Computed values

## Cs2KOCl (space group P4/mmm)
MN12-SX results
remark: doubtful: the run may have ended in a false, metastable or unconverged electronic or spin state
calculated band gap: 0.81 eV

## TlCu2InCl6 (space group R-3), 1 GPa
HSE06 hybrid DFT results
remark: without LO-TO splitting
highest zone-center phonon frequency: 290 cm-1

## SrMgGa3 (space group I-4m2), on the lattice of SrMgAl3
revTPSS results
density of states within about 0.2 eV of the Fermi level: 0.276 states/eV per atom

## Ca2Ag (space group I4/mmm)
DFT-LDA results
density of states within about 0.2 eV of the Fermi level: 0.802 states/eV per atom
mean Fermi velocity: 4.411 10⁵ m/s

## PtAuAg2 (space group R3m)
EAM (force field) results
bulk modulus: 132 GPa

## Ti2NbAl5 (space group Pmmm)
HSE12s results
calculated band gap: 0.00 eV

## Cs4H4SeS3 (space group Cm)
r2SCAN meta-GGA results
highest zone-centre vibration of the computed cell: 2660 cm⁻¹

## Al4AsTe3 (space group I4/mmm)
DFT (PBEsol) results
bulk modulus: 66 GPa

## ordered Mg0.5Zn0.5Hf2 (space group P4/mmm)
DFT (PBEsol) results
density of states within about 0.4 eV of the Fermi level: 0.752 states/eV per atom
highest zone-centre vibration of the computed cell: 235.2 cm⁻¹

## AuAg3In2 (space group Pm)
HSE06 hybrid DFT results
volume: 19.3 Å³/atom

## CuPbAsO4 (space group P-1), +1.5% biaxial (001) strain at constant perpendicular cell length
r2SCAN meta-GGA results
energy relative to the unstrained cell: 2.231 meV/atom
mean in-plane stress, positive in tension: 1.485 GPa

## Zn3Se2Te (space group Imm2)
r2SCAN meta-GGA results
lowest optical phonon at the zone centre (negative if imaginary): 61.14 cm⁻¹
mean electronic relative permittivity: 6.944
long-wavelength refractive index (mean over directions): 2.635

## K2TaRuO6 (space group Fm-3m)
HSE06 hybrid DFT results
remark: not the ground state
net magnetic moment: 0.30 μB/atom

## CdSeO4 (space group Pmn2_1)
CAM-B3LYP results
calculated band gap: 7.33 eV

## WRu2Ni (space group P4/mmm), [001] axis strained uniaxially by -1%
DFT (PBEsol) results
density of states within about 0.2 eV of the Fermi level: 0.584 states/eV per atom
mean Fermi velocity: 4.619 10⁵ m/s
energy relative to the unstrained cell: 1.014 meV/atom
uniaxial stress, positive in tension: -2.479 GPa

## MgBe5S2Te4 (space group P3m1)
vdW-DF2 results
formation energy: -0.62 eV/atom

## ScMo5 (space group C2/m), 6 GPa
AM05 results
density of states within about 0.2 eV of the Fermi level: 0.673 states/eV per atom

## ordered AlP0.8Sb0.2 (space group I-4)
GFN1-xTB (tight binding) results
remark: without LO-TO splitting
highest zone-center phonon frequency: 414 cm-1

## Ag2AuIn (space group P4/mmm)
DFT (PBEsol) results
volume: 17.8 Å³/atom

## titanite-type CaGe2O5 (space group C2/c), [010] axis strained uniaxially by -2%
r2SCAN meta-GGA results
energy relative to the unstrained cell: 3.748 meV/atom
uniaxial stress, positive in tension: -5.266 GPa

## Mg2Hg4Se3S3 (space group P1)
r2SCAN+D3(BJ) results
remark: doubtful: it includes the strain energy of another functional's geometry
energy of mixing from MgHg2S3 and MgHg2Se3 in the Cmc21 structure: -6.747 meV/atom

## SrCu2 (space group I4_1/amd)
r2SCAN+SOC results
calculated band gap: 0.00 eV

## BaAg2PtAu (space group I4mm)
HSE06 hybrid DFT results
remark: without LO-TO splitting
highest zone-center phonon frequency: 146 cm-1

## Ag2CdSiS3Te (space group Cm)
PET-MAD-S 1.6 (machine-learned potential) results
formation energy: -0.48 eV/atom

## CsRbNa2S2 (space group P4mm)
vdW-DF2 results
formation energy: -1.31 eV/atom

## γ-TeO2, [010], [001] shear strain component = +1.5%
DFT (PBEsol) results
remark: without LO-TO splitting
highest zone-center phonon frequency: 776 cm-1
expt.: TeO2 (P41212): highest zone-centre phonon = 786 cm⁻¹ (at 85 K, by Raman scattering, on a single crystal)

## WMo3SSe7 (space group P3m1), 6 GPa
PET-OMAD-S+D3(BJ) (machine-learned potential) results
remark: without LO-TO splitting
highest zone-center phonon frequency: 447 cm-1

## Na2LaBiS4 (space group P2/m)
r2SCAN0 results
calculated smallest direct gap: 3.737 eV

## AgCuHgGeSe4 (space group I-4)
BEEF-vdW results
volume: 26.5 Å³/atom

## Sr2ZnNi3Si4N2 (space group C222)
HSE06 hybrid DFT results
formation energy: -0.65 eV/atom

## SrIn2I4 (space group C2/m), 4 GPa
r2SCAN meta-GGA results
static dielectric constant: 21.8

## ZnPd2Cu (space group Fm-3m)
DFT (PBEsol) results
density of states within about 0.2 eV of the Fermi level: 0.173 states/eV per atom
mean Fermi velocity: 9.590 10⁵ m/s